First-principles data

Calculations on SrLaNiO4 [Cmcm] with PBE+U yield a net magnetic moment of 0.14 μB/atom.
With rev-vdW-DF2, we obtain for Si-II (remark: without LO-TO splitting) a highest zone-center phonon frequency of 316 cm-1. In the lab, Si (Fd-3m) shows a highest zone-centre phonon of 521 cm⁻¹ (at room temperature, by Raman spectroscopy).
Calculations on MgGe2SnTe5 [No. 156] (under uniaxial strain of -0.5% in the [0001] direction) with rev-vdW-DF2 yield a density of states within about 0.2 eV of the Fermi level of 0.611 states/eV per atom, an energy relative to the unstrained cell of 0.034 meV/atom and a uniaxial stress, positive in tension of -0.163 GPa.
Calculations on BiSbSe3 [No. 160] (under uniaxial strain of -1.5% in the [11-20] direction) with MACE-MPA-0+D3(BJ) (machine-learned potential) yield an energy relative to the unstrained cell of 0.837 meV/atom and a uniaxial stress, positive in tension of -0.664 GPa.
With GLLB-SC, we obtain for CdZnTe2 [R3m] (+2% uniaxial strain along [11-20], other dimensions held) a mean electron effective mass of 0.08 m_e.
With WC, we obtain for ordered Ge0.5Si0.5S2 [No. 82] (under uniaxial strain of +1.2% in the [110] direction) (remark: doubtful) a hole mass (harmonic mean over directions) of 1.150 m_e.
With PBE, we obtain for La2ScAl3O9 [No. 65] a formation energy of -3.15 eV/atom.
With PBEsol, we obtain for ordered WSe1.25Te0.75 [No. 8] (remark: doubtful) a mean electron effective mass of 0.41 m_e.
With PBEsol, we obtain for ordered Sc0.75In0.25N [No. 166] (under uniaxial strain of -3% in the [0001] direction) a mean electron effective mass of 0.43 m_e.
With PBE, we obtain for ordered PbZr0.5Ti0.5O3 [No. 123] (at the lattice parameters of Ba2ZrTiO6) a calculated smallest direct gap of 2.280 eV.
With optB88-vdW, we obtain for γ′-TaCo3 a volume of 12.0 Å³/atom. Measurements on it find a volume of 12.36 Å³/atom (diffraction).
With PBEsol, we obtain for RuNi3GeSi3 [Pm] a mean distance from the Ru site to its 10 nearest neighbours of 2.571 Å.
With PBEsol, we obtain for TaMnPb2Si2 [No. 12] a lattice constant a of 8.884 Å, a lattice constant b of 3.548 Å, a lattice constant c of 7.671 Å, a density of 10.17 g/cm³, a mean distance to the nearest neighbour of 2.697 Å and a β of the conventional cell of 107.5 °.
With PBEsol, we obtain for a sheet of GeP (+1.2% biaxial strain in its plane) (remark: doubtful) a mean electron effective mass of 0.27 m_e.
With LDA, we obtain for Ti5Nb2N7 [No. 12] (remark: doubtful: it includes the strain energy of another functional's geometry) a formation energy of -1.91 eV/atom.
With r²SCAN, we obtain for a sheet of BaSb2Te4 a mean distance to the nearest neighbour of 3.147 Å, a height between the outermost atoms of 11.68 Å, a lattice constant a of 4.457 Å and a mean distance from the Sb site to its 6 nearest neighbours of 3.132 Å.
Calculations on ordered CdSe0.75Te0.25 [No. 166] with PBEsol yield a density of 7.188 g/cm³, a mean distance to the nearest neighbour of 2.836 Å, a lattice constant a of 4.028 Å, a lattice constant c of 40.15 Å and a mean distance from the Cd site to its 6 nearest neighbours of 2.867 Å.
Calculations on ordered W0.5Mo0.5S0.25Se1.75 [No. 156] ((0001) in-plane biaxial strain of -1.5%) with PBE+D3(BJ) yield a volume of 19.0 Å³/atom.
Calculations on tetragonal perovskite BaTiO3 ((100) in-plane biaxial strain of -3%) with B3LYP yield a calculated band gap of 3.55 eV. Experiment gives unstrained BaTiO3 (tetragonal, P4mm) a band gap of 3.26 eV (298 K).
With PBE, we obtain for Ga4PN3 [No. 215] (P = 10 GPa) (remark: without LO-TO splitting) a highest zone-center phonon frequency of 583 cm-1.
Calculations on ordered In0.2Ga0.8P0.6As0.4 [No. 160] with PET-OMAD-S (machine-learned potential) yield an elastic constant C44 of 31.60 GPa.
With PBEsol, we obtain for NbCo2Pt [No. 123] (under uniaxial strain of +1% in the [110] direction) a density of states within about 0.2 eV of the Fermi level of 0.548 states/eV per atom, a mean Fermi velocity of 3.050 10⁵ m/s, a spin polarisation near the Fermi level of -34.67 %, a largest spin moment on one atom of 0.448 μB, an energy relative to the unstrained cell of 1.430 meV/atom and a uniaxial stress, positive in tension of 3.656 GPa.
Calculations on Li3AsTe4 [No. 121] (at the lattice parameters of Li3PTe4) with PBE yield a calculated band gap of 0.38 eV.
Calculations on Cu3CoNi2P3 [No. 38] ((010) in-plane biaxial strain of -1.5%) with MS2 (remark: doubtful: it includes the strain energy of another functional's geometry) yield an energy relative to the unstrained cell of -1.810 meV/atom.
With PBE, we obtain for ordered Ga1.5Al0.5O3 [No. 155] (R32 ordered phase, 38% dissimilar pairs) a calculated band gap of 3.02 eV. Experimentally, Ga1.5Al0.5O3 (alloy, monoclinic beta, C2/m) has a band gap of 5.15 eV (film, XPS energy loss onset).
Calculations on Hf4ZrC2N3 [Imm2] with vdW-DF-cx yield a density of states within about 0.2 eV of the Fermi level of 0.269 states/eV per atom.
Calculations on NbW3CrN5 [No. 156] with PBE yield a lattice constant a of 2.868 Å, a lattice constant c of 14.12 Å, a density of 12.65 g/cm³ and a mean distance to the nearest neighbour of 2.157 Å.
With r²SCAN+D3(BJ), we obtain for Cd3Br4Cl2 [No. 2] ((100) in-plane biaxial strain of -1.2%) a longest distance from Br to its first shell of neighbours of 2.777 Å and a strain normal to the (100) plane of 1.062 %.
With PBE0, we obtain for ordered Sn0.375Si0.125Ge0.5 [No. 156] ((11-20) in-plane biaxial strain of -2.4%) (remark: doubtful: the step to a band edge, which was taken from another method's bands, may not hold here) a calculated band gap of 0.89 eV.
Calculations on Ga3Li [Pm-3m] with PBEsol (remark: doubtful) yield a mean Fermi velocity of 12.39 10⁵ m/s.
With LDA, we obtain for Ge2SbGaTe5 [No. 156] (under biaxial strain of +1% in the (0001) plane, other dimensions fixed) a density of states within about 0.2 eV of the Fermi level of 0.277 states/eV per atom, an energy relative to the unstrained cell of 1.813 meV/atom and a mean in-plane stress, positive in tension of 1.122 GPa.
Calculations on ordered W0.5Mo0.5S1.25Se0.75 [No. 156] (under biaxial strain of +3.6% in the (0001) plane, other dimensions fixed) with r²SCAN+D3(BJ) yield a mean distance to the nearest neighbour of 2.464 Å, a shortest distance from S to its first shell of neighbours of 2.433 Å and a longest distance from S to its first shell of neighbours of 2.445 Å.